When Y₁₂Ni₅Ga intermetallic (Immm) is calculated with DFT-r2SCAN, the shear modulus μ is 25.4 GPa, the elastic modulus (E) is 66.5 GPa, the Poisson coefficient is 0.31, the theoretical density is 5.41 g/cm³, the bulk modulus under hydrostatic loading is 58.6 GPa and the universal elastic anisotropy (A_U) is 0.17.
We ran DFT-r2SCAN on Sc₈AsTe₄Se₃ (R3̄m) and found that its per-atom electron population of the occupied Sc(3d) states is 2.0, its band center ε_3d − E_F of occupied Sc states is -2.89 eV, its per-atom electron population of the occupied As(4s) states is 1.6, its band center ε_4s − E_F of occupied As states is -11.85 eV, its per-atom electron population of the occupied As(4p) states is 4.1 and its band center ε_4p − E_F of occupied As states is -3.73 eV.
We ran DFT-r2SCAN on Ca3ReO6 (P21/c) and found that its electron DOS effective mass is 2.5 m_0, its 300 K effective density of conduction-band states N_C is 9.9e+19 cm⁻³, its gap to the next-higher conduction band in the same spin channel is 0.00 eV, its hole effective mass is 5.9 m_0, its density-of-states mass m_d* for holes is 12 m_0 and its effective density of states in the valence band at 300 K is 1.1e+21 cm⁻³.
When recoil-free γ-ray resonance absorption by iridium-193 in Ba₅IrAg intermetallic (C2/c) is calculated with DFT-r2SCAN, the isomer shift (IS) at the Ir site relative to Ir metal is 3.29 mm/s.
When Y₂NiGa intermetallic (P4/mmm) is calculated with DFT-r2SCAN, the principal component of the electric field gradient at the gallium site is -3.75 ×10²¹ V/m², the quadrupole asymmetry parameter for gallium is 0.00, the magnitude of e²qQ/h at the Ga site is 15.5 MHz and the highest pure quadrupole resonance frequency of gallium is 7.76 MHz.
We ran DFT-HSE06 on InSiAs (Imm2) and found that its calculated direct band gap is 1.24 eV and its calculated electronic band gap E_g with SOC included is 1.13 eV.
When Cu2Zn8Al (C2/m) is calculated with DFT-r2SCAN, the per-atom electron population of the occupied Cu(3d) states is 9.8, the band center ε_3d − E_F of occupied Cu states is -3.53 eV, the per-atom electron population of the occupied Zn(3d) states is 10, the band center ε_3d − E_F of occupied Zn states is -8.00 eV, the per-atom electron population of the occupied Al(3p) states is 3.5 and the band center ε_3p − E_F of occupied Al states is -4.31 eV.
When RbAtBr₄ (C2/c) is calculated with r2SCAN+rVV10, the avg. Bader vol. (Rb) is 30.1 Å^3, the avg. Bader vol. (At) is 32.5 Å^3 and the avg. Bader vol. (Br) is 38.7 Å^3.
When Sc₄InSiN₂ (P6̄m2) is calculated with DFT-r2SCAN, the interband imaginary permittivity ε″ at 0.5 eV is 25, the interband imaginary permittivity ε″ at 0.75 eV is 17, the interband imaginary permittivity ε″ at 1 eV is 26, the interband imaginary permittivity ε″ at 1.25 eV is 40, the interband imaginary permittivity ε″ at 1.5 eV is 20 and the interband imaginary permittivity ε″ at 2 eV is 12.
We ran DFT-r2SCAN on CaY2Zn6 (P6/mmm) and found that its interband imaginary permittivity ε″ at 3 eV is 5.7 and its interband imaginary permittivity ε″ at 5 eV is 8.2.
When TlFe(PO₄)₂ (I4̄m2) is calculated with r2SCAN+U, the in-plane (ab) electron effective mass is 25 m_0 and the electron mass parallel to the c-axis is 9.2 m_0.
When C₇H₈N₂OS₂ (P1̄) is calculated with r2SCAN+rVV10, the atomic volume is 10.6 Å³ per atom. When it is measured, the volume is 11.48 Å³/atom (294 K, diffraction).
We ran r2SCAN+U on Sr₂SmCu₂GaO₇ (Ima2) and found that its magnitude of e²qQ/h at the Cu site is 56.5 MHz, its highest pure quadrupole resonance frequency of copper is 28.3 MHz, its principal component of the electric field gradient at the gallium site is -9.21 ×10²¹ V/m², its quadrupole asymmetry parameter for gallium is 0.16, its magnitude of e²qQ/h at the Ga site is 38.1 MHz and its highest pure quadrupole resonance frequency of gallium is 19.1 MHz.
We ran DFT-HSE06 on the lithium lead neptunium oxide Li₂PbNpO₆ (R3) and found that its calculated band gap is 2.64 eV.
When C₂₈H₂₈Br₂N₂O₁₂ (P1̄) is calculated with r2SCAN+rVV10, the enthalpy of formation is -0.40 eV per atom.
We ran DFT-r2SCAN on Ag₈In₄Ga intermetallic (Pmm2) and found that its atomic volume is 19.7 Å³ per atom.
We ran DFT-r2SCAN on Ag₄SeS (P4mm) and found that its in-plane (ab) electron effective mass is 0.16 m_0 and its electron mass parallel to the c-axis is 0.94 m_0.
When the lanthanum palladium zinc antimonide La₂Pd₃ZnSb₄ (P4̄m2) is calculated with DFT-r2SCAN, the per-atom electron population of the occupied La(5d) states is 2.1, the band center ε_5d − E_F of occupied La states is -2.72 eV, the per-atom electron population of the occupied La(4f) states is 0.2, the band center ε_4f − E_F of occupied La states is -1.71 eV, the per-atom electron population of the occupied Pd(4d) states is 9.4 and the band center ε_4d − E_F of occupied Pd states is -3.59 eV.
We ran DFT-r2SCAN on Sr₂LaCu₂GaO₇ (Ima2) and found that its mean Cu spin magnetic moment including the spin polarization it induces is 0.63 μ_B.
We ran DFT-HSE06 on MnH₂P₃O₁₀·2H₂O (P2/c) and found that its largest sphere-integrated Mn moment magnitude is 3.34 μ_B.
When DyPd₂In intermetallic (Fm3̄m) is calculated with DFT-r2SCAN, the mean Bader charge on dysprosium atoms is 1.62 e, the mean Bader charge on palladium atoms is -0.93 e and the mean Bader charge on indium atoms is 0.24 e.
We ran DFT-r2SCAN on orthorhombic yttrium pentaphosphate and found that its principal component of the electric field gradient at the yttrium site is 4.74 ×10²¹ V/m² and its quadrupole asymmetry parameter for yttrium is 0.97.
When the potassium thallium indium bromide K₂Tl₃InBr₆ (C2/m) is calculated with r2SCAN+rVV10, the atomic volume is 35.5 Å³ per atom.
We ran DFT-r2SCAN on CaYGa₄ intermetallic (I4̄m2) and found that its per-atom electron population of the occupied Y(4d) states is 1.9, its band center ε_4d − E_F of occupied Y states is -1.99 eV, its per-atom electron population of the occupied Ga(4s) states is 1.0, its band center ε_4s − E_F of occupied Ga states is -6.97 eV, its per-atom electron population of the occupied Ga(4p) states is 2.5 and its band center ε_4p − E_F of occupied Ga states is -2.66 eV.
We ran DFT-r2SCAN on Mg₁₂IrIn₆ intermetallic (R3̄) and found that its Mg–Ir nearest-neighbor distance is 2.85 Å and its Mg–In nearest-neighbor distance is 2.96 Å.
When C₅H₂F₄N₂ (P2₁/c) is calculated with r2SCAN+rVV10 shifted to the HSE06 gap, the principal refractive index at 589 nm (axis inclined 33° to c) is 1.42, the index of refraction at 589 nm along a principal axis tilted 25° from a is 1.81 and the refractive index along the b axis at 589 nm is 1.96.
We ran r2SCAN+U on Sr2FePtO6 (P21/c) and found that its per-atom electron population of the occupied Fe(3d) states is 5.7, its band center ε_3d − E_F of occupied Fe states is -5.99 eV, its per-atom electron population of the occupied Pt(5d) states is 7.3, its band center ε_5d − E_F of occupied Pt states is -4.63 eV, its per-atom electron population of the occupied O(2p) states is 5.1 and its band center ε_2p − E_F of occupied O states is -2.87 eV.
When the lithium europium gallium fluoride LiEuGaF₆ (P3̄1c) is calculated with DFT-r2SCAN, the m_e* is 0.56 m_0.
We ran DFT-r2SCAN on Sm₂MnGa₆ intermetallic (Fm3̄m) and found that its per-atom electron population of the occupied Ga(4p) states is 2.1 and its band center ε_4p − E_F of occupied Ga states is -3.17 eV.
We ran DFT-r2SCAN on Lu₅Ge₃C (P6₃/mcm) and found that its volume-normalized absorption cross section of a small nanosphere in water (400–700 nm) is 14 μm²/μm³ and its volume-normalized absorption cross section of a small nanosphere in water (700–1350 nm) is 5.7 μm²/μm³.
We ran r2SCAN+rVV10 on C₉H₁₄Br₅Cu₂N (P1̄) and found that its per-atom electron population of the occupied C(2p) states is 2.9, its centre of gravity of the occupied C 2p states with respect to the top of the valence band is -5.20 eV, its per-atom electron population of the occupied Br(4p) states is 5.5 and its centre of gravity of the occupied Br 4p states with respect to the top of the valence band is -2.12 eV.
When CaIr₃Sn₂ intermetallic (P6/mmm) is calculated with DFT-r2SCAN, the free-carrier plasma energy without interband screening is 5.30 eV, the minimum unscreened plasma energy over polarizations is 2.74 eV, the lowest plasmon energy ħω_pl is 15.19 eV, the plasmonic quality factor −ε_1/ε_2 at 633 nm is 0.31, the α_s (opaque sample) is 38 % and the daylight transmittance of a 10 nm film is 35 %.